Compound  Space group  Case  observed  Theory  Remark  Result
L12 FePt3  Pm-3m  -  Fe0.25Pt0.75 (alloy, Fm-3m): saturation moment per atom 0.94 μB (4.2 K, magnetization)  MS2  in its own antiferromagnetic order  net magnetization 0.00 μB/atom
2H-MoSe₂  -  -  cohesive energy 4.55 eV per atom (heats of formation)  r²SCAN+rVV10  -  cohesive energy (E_c) 4.56 eV per atom
ferroelectric LiNbO₃  R3c  -  shear modulus 66.86 GPa (trigonal, single crystal, 298 K, Hill average of single-crystal constants, adiabatic, ultrasonic pulse), Young's modulus 170 GPa, Poisson's ratio 0.25, C11 203 GPa (trigonal, 298 K), C12 53 GPa (single crystal, constant field), C13 75 GPa (trigonal, single crystal, 293 K, ultrasonic)  B3LYP  -  G_iso 62.0 GPa; isotropic modulus of elasticity E 157 GPa; Poisson's ratio (polycrystalline average) 0.263; c11 195 GPa; c12 60.3 GPa; c13 61.8 GPa
Zn2GeO4  R-3  on the r2SCAN structure  band gap 4.9 eV (300 K)  HSE06  -  computed band-gap energy 4.07 eV
thio-LISICON Li₄GeS₄  -  on the r2SCAN structure  band gap 4.13 eV (orthorhombic)  G₀W₀@r²SCAN  -  computed band-gap energy 4.56 eV
LiV₃O₈  P2₁/m  -  -  HSE06  the highest of several in any direction  ν_LO(Γ) 1117 cm-1
cubic BaZrO₃  Pm3̄m  -  formation enthalpy -1769 kJ/mol (cubic, 298 K)  PET-OMATPES (a learned potential that was trained on r²SCAN), at its own relaxed structure and not DFT's  -  ΔE_f -3.62 eV per atom
Pb₂VO₂(SeO₃)₂Cl  P2₁  -  volume 15.75 Å³/atom (293 K, diffraction)  PBE+U  -  mean atomic volume 16.8 A^3/atom
francisite (BiCu₃O₂(SeO₃)₂Cl)  -  -  -  PBEsol  -  computed smallest valence-to-conduction band separation at the same k-point 0.59 eV
marcasite-type OsP₂  -  -  optical gap 1.2 eV (at 300 K, by optical reflectance, on a polycrystal)  PBE0  -  computed band-gap energy 2.09 eV
jalpaite (Ag₃CuS₂)  -  -  band gap 1.05 eV (jalpaite, 298 K, direct)  optB88-vdW  -  computed smallest valence-to-conduction band separation at the same k-point 0.16 eV
C15 HoIr₂  -  -  volume 17.51 Å³/atom (diffraction)  r²SCAN+rVV10  -  mean atomic volume 17.4 A^3/atom
spinel ZnCo₂O₄  -  -  ZnCo2O4 (Fd-3m): band gap 1.3 eV (film, x-ray photoemission and absorption with optical spectroscopy)  revPBE  -  computed band-gap energy 0.76 eV
RbY(TeO₃)₂  Pnma  -  volume 17.90 Å³/atom (298 K, diffraction)  vdW-DF2  -  mean atomic volume 19.5 A^3/atom
TbPO₄  I4₁/amd  -  -  rev-vdW-DF2  -  G_iso 61.8 GPa; isotropic modulus of elasticity E 163 GPa; Poisson's ratio (polycrystalline average) 0.317; c11 279 GPa; c12 29.7 GPa; c13 96.8 GPa
trippkeite (CuAs₂O₄)  -  -  -  r²SCAN, Reuss's bound, as under hydrostatic pressure  -  B_0 30 GPa
orthorhombic LuFeO₃  -  -  LuFeO3 (P63cm): ordered moment 2.84 μB (for Fe, 6 K, neutron diffraction)  vdW-DF3-opt2  -  Fe spin magnetic moment m_s 3.47 μB
Fe₂Ge₃  P4̄c2  -  -  PBE+D3  -  Fe spin magnetic moment m_s 0.00 μB
Nb₂AlC MAX phase  P6₃/mmc  -  -  SCAN  the same as without the splitting, since it is a metal in SCAN  highest vibrational frequency at Γ including longitudinal-transverse optical splitting 638 cm-1
Sr₂YTaO₆  P2₁/c  -  -  r²SCAN0  -  ε_∞ 3.68
B-type Sm₂O₃  -  -  Sm2O3 (B-form, C2/m): optical gap 5.04 eV (film, 298 K, UV absorption edge)  PBEsol  4f levels left out  computed band-gap energy 3.73 eV
Rh₂S₃  Pbcn  -  band gap 0.8 eV (300 K, thermal activation)  r²SCAN+D4  -  computed smallest valence-to-conduction band separation at the same k-point 0.47 eV
rock-salt RbCl  Fm-3m  -  a = 6.54 Å  r²SCAN+D3  -  length of lattice vector a 6.562 angstrom
CuSO4  Pnma  -  refractive index 1.733 (chalcocyanite, at 589 nm)  BLYP  of the electrons alone, at long wavelengths  refractive index 2.65; birefringence 0.546
GdFeO₃ perovskite  -  -  -  r²SCAN+D4  -  c33 299 GPa; c44 91.3 GPa; c66 116 GPa
Ba₄Ag₃Ge₂₀  Pm3̄n  -  volume 23.59 Å³/atom (diffraction)  PBE0  -  mean atomic volume 23.9 A^3/atom
L21 Co₂FeGe  -  -  saturation moment per atom 1.435 μB (full-Heusler)  PBEsol  -  net magnetization 1.35 μB/atom
ZnBr₂  I4₁/acd  -  formation enthalpy -328 kJ/mol (298 K)  PET-OMATPES (a learned potential that was trained on r²SCAN), at its own relaxed structure and not DFT's  -  ΔE_f -1.05 eV per atom
rock-salt YS  Fm-3m  -  longitudinal speed of sound 5794 m/s (NaCl type, polycrystal), transverse speed of sound 3181 m/s (NaCl type, polycrystal), Debye temperature 387 K (NaCl structure, from elastic constants, from measured elastic constants)  BEEF-vdW  -  v_L 5.62 km/s; transverse speed of sound 2.99 km/s; characteristic Debye temperature Θ 336 K
ZrSiS  P4/nmm  -  -  r²SCAN+rVV10  -  ΔE_f -1.40 eV per atom
SrMgSnSe₄  Fdd2  -  -  LDA  -  ΔE_f -1.10 eV per atom
szomolnokite (FeSO₄·H₂O)  -  -  bulk modulus 45 GPa (high-pressure diffraction)  r²SCAN+U, Reuss's bound at 300 K  -  B_0 45 GPa